First-principles data

Cd5HgSe4Te2 in No. 156, +1.5% axial strain in the [11-20] direction by MACE-MPA-0+D3(BJ) (machine-learned potential) → volume 31 Å³/atom
Ir4CuPd5 in P2/m by GGA-PBEsol → volume 14 Å³/atom
Li5Ga4 in No. 164 by r²SCAN → volume 15 Å³/atom
Ca2Ru2GaSi in No. 99 by GGA-PBEsol → volume 20 Å³/atom
Ta4Mo in P-1 by PET-OMat-S (machine-learned potential) → volume 18 Å³/atom
Ti2ZrRh in No. 123 by r²SCAN → volume 17 Å³/atom
Cu2HgSiSeS3 in No. 8 by GGA-PBEsol → volume 20 Å³/atom
Pd3PtSi8 in No. 221 by HSE → volume 16 Å³/atom
GaB2P3 in P3m1, +1.6% biaxial strain in the (0001) plane by HSE → volume 15 Å³/atom
sodium zinc antimonide in No. 216 by MACE-MPA-0 (machine-learned potential) → volume 26 Å³/atom; vs measured: NaZnSb (P4/nmm): volume 24.61 Å³/atom (diffraction)
AgSeO4 in P-1 by HSE (remark: doubtful: it relaxed to a cell whose proportions differ from the given one's by over 8%) → volume 17 Å³/atom
Co2NiAl3 in No. 12, -4.5% (001) biaxial strain by BEEF-vdW → volume 12 Å³/atom